First-principles data

Within r2SCAN, SrZn$_2$Si$_2$ (I4/mmm) is found to have a volume of 19 Å³ per atom.
CuSeCl (C2/m) was studied in r²SCAN+rVV10, where its volume equals 23 Å³ per atom.
Within r²SCAN+rVV10, InSCl (R3m) is found to have a volume of 25 Å³ per atom.
ThBrCl (P3m1) was studied in r²SCAN+rVV10, where its volume equals 28 Å³ per atom.
Within r2SCAN, Zr$_3$Ga (Pm$\bar{3}$m) is found to have a volume of 20 Å³ per atom.
Within r2SCAN, Sr$_4$PbO$_5$ (I4/m) is found to have a volume of 17 Å³ per atom.
Ti$_2$Ta$_2$S$_5$ (R3m) was studied in r²SCAN+D4, where its volume equals 16 Å³ per atom.
Within rev-vdW-DF2, SnBr2 (Pnma) is found to have a volume of 31 Å³ per atom.
Within r2SCAN, TiNiAs (Pnma) is found to have a volume of 14 Å³ per atom.
KCO$_3$ (P$\bar{1}$) was studied in PBEsol, where its volume equals 16 Å³ per atom. Measurements on KCO3 (P21/c) find a volume of 14.96 Å³/atom (diffraction).
LiGe$_2$ (Cmcm) was studied in r2SCAN, where its volume equals 17 Å³ per atom.
Within r²SCAN+rVV10, BiSI (Pmmn) is found to have a volume of 35 Å³ per atom. Experimentally, BiSI (Pnma) has a volume of 29.62 Å³/atom (diffraction).
Within r2SCAN, Li$_{21}$Nb$_3$Cu$_2$Te$_4$ (P4/nmm) (spin-unpolarized) is found to have a volume of 21 Å³ per atom.
Within r2SCAN, ScAl$_3$C$_2$O$_2$ (R$\bar{3}$m) is found to have a volume of 11 Å³ per atom.
KHoTi$_2$O$_6$ (Pbcm) was studied in r2SCAN, where its volume equals 12 Å³ per atom.
PbZn$_2$PI$_3$ (Amm2) was studied in r²SCAN+rVV10, where its volume equals 34 Å³ per atom.